crystal, symmetry, system, expt., method, remark, result
ordered Hf0.25Zr0.75O2, No. 121, "Zr-site Bi (site 1 of 2), 8.33% Bi", -, DFT-PBE, -, computed largest energy gap near the Fermi level 2.998 eV; computed E_LUMO − E_HOMO 0.247 eV
silicon carbide, No. 119, under +0.5% of biaxial strain in the (001) plane, "unstrained SiC (4H, P63mc): band gap 3.26 eV (below 5 K)", DFT-r2SCAN, -, computed largest energy gap near the Fermi level 1.644 eV; computed E_LUMO − E_HOMO 1.644 eV
antifluorite lithium sulfide, No. 225, "Li-site Cd, 1 in 32", -, r²SCANh, -, computed largest energy gap near the Fermi level 3.252 eV; computed E_LUMO − E_HOMO 0.989 eV; net spin magnetic moment per cell 1 Bohr magnetons; max. atomic spin moment ms 0.237 Bohr magnetons
corundum-type indium oxide, No. 167, "In-site Mo, 1 in 16", "undoped In2O3 (corundum type, R-3c): band gap 3.0 eV (approximate)", DFT-r2SCAN, -, computed largest energy gap near the Fermi level 1.976 eV; computed E_LUMO − E_HOMO 0.000 eV
Rb4GaVF12, No. 164, -, -, HSEsol, -, computed largest energy gap near the Fermi level 2.861 eV; computed E_LUMO − E_HOMO 2.861 eV
β-beryllium oxide, -, -, BeO (P63mc): band gap 10.6 eV, HSE06@PBE, -, computed largest energy gap near the Fermi level 9.051 eV; computed E_LUMO − E_HOMO 9.051 eV
ordered Sn0.5Si0.5O2, No. 65, "neutral O vacancy (4-fold site), 24-atom cell", -, HSE06+D3(BJ), -, computed largest energy gap near the Fermi level 3.495 eV; computed E_LUMO − E_HOMO 3.495 eV
ordered CdS0.5Se0.5, No. 156, -, -, DFT-HSE06, -, computed largest energy gap near the Fermi level 1.716 eV; computed E_LUMO − E_HOMO 1.716 eV
Ga5AlN6, No. 8, "N-site O (site 3 of 6), 1 in 18", -, DFT-PBEsol, -, computed largest energy gap near the Fermi level 1.917 eV; computed E_LUMO − E_HOMO 0.000 eV
ordered Ga0.75Al0.25N, No. 156, -, "Ga0.75Al0.25N (alloy, amorphous): optical gap 4.1 eV (film, from transmission cutoff near 300 nm, UV-visible transmission)", WC, -, computed largest energy gap near the Fermi level 2.384 eV; computed E_LUMO − E_HOMO 2.384 eV
SnGe3Si8, No. 1, "neutral O interstitial, 24-atom cell", -, HSE06@PBE, -, computed largest energy gap near the Fermi level 0.635 eV; computed E_LUMO − E_HOMO 0.635 eV
ordered W0.75Mo0.25S2, No. 25, -, "W0.75Mo0.25S2 (alloy, P63/mmc): optical gap 1.9 eV (1 layer, reflectance contrast at room temperature)", PBE+D3(BJ), -, computed largest energy gap near the Fermi level 0.817 eV; computed E_LUMO − E_HOMO 0.817 eV
Mo4SSeTe6, Pm, "Sb substituting for Te (site 1 of 6), 8.33% Sb", -, rev-vdW-DF2, -, computed largest energy gap near the Fermi level 0.353 eV; computed E_LUMO − E_HOMO 0.000 eV
MoSSe, No. 187, "Se-site As, 1 in 8", "MoSSe (P3m1): band gap 1.96 eV (film, 1 layer, 13 K, scanning tunnelling spectroscopy)", r²SCAN+rVV10, "doubtful: the moment doesn't fit the electron count, so bands are partly filled on this k-mesh", computed largest energy gap near the Fermi level 0.441 eV; computed E_LUMO − E_HOMO 0.000 eV
rock-salt silver chloride, -, "Ag-site Au, 1 in 16", undoped AgCl (Fm-3m): band gap 3.2 eV (298 K), HSE06@PBE, -, computed largest energy gap near the Fermi level 1.638 eV; computed E_LUMO − E_HOMO 1.638 eV
Sb2SeTe2, No. 1, -, "Sb2SeTe2 (alloy, R-3m): band gap 0.38 eV (4.2 K, infrared transmission)", DFT-r2SCAN, -, computed largest energy gap near the Fermi level 0.213 eV; computed E_LUMO − E_HOMO 0.213 eV
InGa3Al2N6, No. 115, -, -, DFT-HSE06, -, computed largest energy gap near the Fermi level 2.510 eV; computed E_LUMO − E_HOMO 2.510 eV
BePdF6, No. 148, -, -, LAK, -, computed largest energy gap near the Fermi level 1.986 eV; computed E_LUMO − E_HOMO 1.986 eV
ReAg2Cl6, No. 148, "Ag-site Cd, 12.5% Cd", -, HSEsol, "doubtful: the k-mesh, or the interpolation on it, may be too coarse", computed largest energy gap near the Fermi level 1.574 eV; computed E_LUMO − E_HOMO 0.391 eV
In2Ga3AlN6, P3m1, "neutral Al-on-In antisite (site 1 of 2), 36-atom cell", -, LAK, -, computed largest energy gap near the Fermi level 1.349 eV; computed E_LUMO − E_HOMO 1.349 eV
K3TaO8, No. 121, -, -, r²SCAN+rVV10, -, computed largest energy gap near the Fermi level 3.964 eV; computed E_LUMO − E_HOMO 3.964 eV
TlSe-type indium monotelluride, -, -, "band gap 0.4 eV (tetragonal TlSe-type, 77 K, scanning tunnelling spectroscopy)", HSEsol, -, computed largest energy gap near the Fermi level 0.344 eV; computed E_LUMO − E_HOMO 0.344 eV
MgZnO2, Pm, "N substituting for O (site 6 of 8), 6.25% N", "Mg0.5Zn0.5O (alloy): band gap 4.5 eV (film, metastable solid solution)", DFT-PBE, -, computed largest energy gap near the Fermi level 1.026 eV; computed E_LUMO − E_HOMO 0.197 eV
ScInGa2O6, No. 146, "neutral Sc vacancy, 40-atom cell", -, DFT (LDA), -, computed largest energy gap near the Fermi level 2.448 eV; computed E_LUMO − E_HOMO 0.000 eV
In2Ga2AlP5, Cm, -, -, r²SCAN0, -, computed largest energy gap near the Fermi level 2.581 eV; computed E_LUMO − E_HOMO 2.581 eV
GeBi2Te4, R-3m, "Pb substituting for Bi, 1 in 8", undoped GeBi2Te4 (R-3m): band gap 0.2 eV (0 K), r²SCAN+rVV10, -, computed largest energy gap near the Fermi level 0.640 eV; computed E_LUMO − E_HOMO 0.000 eV
In3Al2P3As2, No. 8, -, -, HSE03, -, computed largest energy gap near the Fermi level 1.363 eV; computed E_LUMO − E_HOMO 1.363 eV
ordered In0.25Ga0.75Se, -, "In-site Zn in a sheet, 1 in 4", -, DFT-HSE06, -, computed largest energy gap near the Fermi level 1.501 eV; computed E_LUMO − E_HOMO 0.780 eV; net spin magnetic moment per cell 1 Bohr magnetons; max. atomic spin moment ms 0.173 Bohr magnetons
2H beta-gallium selenide, -, -, band gap 2.0 eV, HSE06@PBE, -, computed largest energy gap near the Fermi level 1.637 eV; computed E_LUMO − E_HOMO 1.637 eV
Ga6Se5S, -, "Se-site As (site 5 of 5) in a sheet, 1 in 15", -, HSE06@PBE, -, computed largest energy gap near the Fermi level 1.667 eV; computed E_LUMO − E_HOMO 0.692 eV; net spin magnetic moment per cell 1 Bohr magnetons; max. atomic spin moment ms 0.185 Bohr magnetons
La3AgSiS7, No. 173, "neutral Ar interstitial, 24-atom cell", -, HSE06@PBE, -, computed largest energy gap near the Fermi level 3.204 eV; computed E_LUMO − E_HOMO 3.204 eV
Hf2SnSiO8, No. 119, "neutral Sn vacancy, 48-atom cell", -, optB88-vdW, -, computed largest energy gap near the Fermi level 2.454 eV; computed E_LUMO − E_HOMO 0.000 eV